First-principles data

formula & symmetry & system & method & remark & result & measured \\
\hline
Mg$_{2}$ZnO$_{3}$ & #47 & under 6 GPa & PBEsol & - & unit-cell edge length a 2.963 angstrom; unit-cell parameter b 4.183 angstrom; c lattice constant 8.879 angstrom; mass density 4.888 g/cc; mean nearest-neighbour distance 2.085 angstrom; minimum distance from O to its nearest neighbors 2.065 angstrom & - \\
TiNi$_{2}$Zn & #47 & - & PBE & - & E$_{form}$ -0.36 eV/atom & - \\
lithium fluoride (LiF) & #216 & under 6 GPa & SevenNet-l3i5 (machine-learned potential) & - & relative enthalpy (rocksalt structure taken as zero) 87.22 meV atom⁻¹ & - \\
HgZnTe$_{2}$ & #160 & (0001) plane strained biaxially by +2.4%, remaining dimensions unchanged & PET-MAD-S 1.6 (machine-learned potential) & without LO-TO splitting & top zone-centre optical mode 165 cm-1 & - \\
alpha-germanium nitride & - & - & PET-OMat-S (machine-learned potential) & - & atomic volume 12.8 Å³/atom & - \\
RhCo$_{3}$ & #65 & - & WC & - & net spin moment 1.41 μB/atom & - \\
Li2ZnSnS4 & I-4 & - & SCAN & - & CBM effective mass 0.40 m_e & - \\
Ru2GeSi & P21 & - & HSE06@PBE & doubtful: the step to a band edge, which was taken from another method's bands, may not hold here & calculated electronic band gap 0.23 eV & RuSi0.5Ge0.5 (alloy, P213): band gap = 0.2 eV (electrical transport) \\
Zn$_{5}$S$_{4}$Se & #160 & - & MACE-MPA-0 (machine-learned potential) & - & atomic volume 20.9 Å³/atom & - \\
IrNiGeSi & #26 & +2.4% uniaxial deformation along [001] & r2SCAN & - & atomic volume 13.8 Å³/atom & - \\
Hf$_{2}$Nb$_{2}$CrN$_{5}$ & #139 & (001) plane strained biaxially by +2.4%, remaining dimensions unchanged & LDA & - & density of states N(E) averaged over approximately E$_{F}$ ± 0.2 eV 0.446 states/eV per atom; spin polarization P close to the Fermi level 1.80 %; highest spin magnetic moment among all atomic sites 2.150 Bohr magnetons & - \\
Ba2BiTaO6 & P4/mmm & on the lattice of Sr2BiTaO6 & TPSS & doubtful & density of states N(E) averaged over approximately E$_{F}$ ± 0.2 eV 0.107 states/eV per atom & - \\
Hg$_{2}$Zn$_{2}$S$_{3}$Se & #156 & - & HSE06@PBE & - & calculated electronic band gap 1.17 eV & - \\
Mo2Co & Fm-3m & - & PBE & - & density of states N(E) averaged over approximately E$_{F}$ ± 0.2 eV 1.240 states/eV per atom; mean magnitude of the group velocity on the Fermi surface 3.427 10⁵ m/s & - \\
VMoNbO6 & Cm & - & PET-OMat-S (machine-learned potential) & - & atomic volume 12.5 Å³/atom & - \\
NbV2O6 & P-3m1 & - & MACE-MPA-0 (machine-learned potential) & - & lowest optical-branch frequency at the BZ center (negative for an imaginary mode) 98.14 cm-1 & - \\